DFT results

Calculations on CuIn4AlTe8 (space group P-42m, tetragonal) with HSEsol yield a calculated band gap of 1.2 eV.
Calculations on YCuSSe (space group P3m1) with hybrid DFT (HSE06) yield a calculated smallest direct gap of 2.821 eV.
Calculations on CaRh3GaGe (space group P-6m2, hexagonal) with rev-vdW-DF2 yield a volume of 17 Å³/atom.
Calculations on ordered CdI1.5Cl1.5 (space group C2, monoclinic) with N12 yield an elastic Debye temperature of 61.01 K.
With DFT (r2SCAN), we obtain for In2Ga4AlP7 (space group Imm2, orthorhombic) (under uniaxial strain of -2% in the [100] direction) a static dielectric constant of 11.
Calculations on BeZn4S3Te2 (space group R3m, rhombohedral) (ε_biax = +2% in the (10-10) plane) with DFT (r2SCAN) yield a calculated smallest direct gap of 0.713 eV.
With PBEsol+U, we obtain for DyIrSi3 (space group I4mm, tetragonal) a density of states within about 0.2 eV of the Fermi level of 0.287 states/eV per atom, a spin polarisation near the Fermi level of -2.52 % and a largest spin moment on one atom of 4.938 μB. Measurements on it find an ordered moment of 8.7 μB (for Dy, average moment, incommensurate modulated structure, 161Dy Mossbauer).
With GW (G0W0@PBEsol), we obtain for ordered MgS0.5Te0.5 (space group I-42d, tetragonal) (under 3 GPa pressure) a calculated band gap of 3.9 eV.
Calculations on Cd2Mg3ZnTe6 (space group P1) with optB88-vdW+U yield a calculated smallest direct gap of 1.558 eV.
Calculations on Lu3LiAl2 (space group P4/mmm, tetragonal) with hybrid DFT (HSE06) yield a formation energy of -0.3 eV/atom.
Calculations on Sc2TiGeC (space group P4/mmm, tetragonal) with DFT (r2SCAN) yield a density of states within about 0.2 eV of the Fermi level of 0.657 states/eV per atom.
Calculations on Ta2MoNi (space group P4/mmm, tetragonal) with PET-OMat-S (machine-learned potential) yield a lowest optical phonon at the zone centre (negative if imaginary) of 82.71 cm⁻¹.
With PBEsol+U, we obtain for Mg3Zn2O5 (space group C2/m) a calculated band gap of 3.0 eV.
With PET-OMAD-S (machine-learned potential), we obtain for BaAl2Te4 (space group Cccm, orthorhombic) a volume of 34 Å³/atom. In experiments on BaAl2Te4 (P4/nbm), the volume is 34.77 Å³/atom (diffraction).
Calculations on C49 ZrSi2 with MS-B86bl yield a volume of 17 Å³/atom. Experimentally, it has a volume of 16.71 Å³/atom (diffraction).
Calculations on BaLuO6I (space group P312) with DFT (r2SCAN) yield a static dielectric constant of 10.
With DFT (LDA), we obtain for Al2Se2Te (space group I41md) a calculated band gap of 2.3 eV.
Calculations on Cs2Cu2Cl2IBr (space group Amm2) with hybrid DFT (HSE06) yield a volume of 33 Å³/atom.
Calculations on NbZnI4 (space group C2/m, monoclinic) with BEEF-vdW yield a formation energy of -0.5 eV/atom.
Calculations on BaLi2Se2 (space group I4/mmm, tetragonal) with DFT (r2SCAN) yield a formation energy of -1.8 eV/atom.
Calculations on Sr2Ta2O7 (space group Cmcm) with DFT (r2SCAN) yield a mean electronic relative permittivity of 4.123 and a long-wavelength refractive index (mean over directions) of 2.030.
With hybrid DFT (HSE06), we obtain for CaMg5As4 (space group P-3m1, trigonal) (ε_biax = -4.5% in the (10-10) plane, all other strains zero) (remark: without LO-TO splitting) a highest zone-center phonon frequency of 318 cm-1.
With PET-OMat-S (machine-learned potential), we obtain for Ge2Sn7C (space group R3m) (remark: without LO-TO splitting) a highest zone-center phonon frequency of 487 cm-1.
With DFT (r2SCAN), we obtain for Mo2Co3Cu (space group R-3m, rhombohedral) (remark: doubtful: the cells may be in different spin or electronic states, so their differences needn't come from the stated change) a bulk modulus of 232 GPa.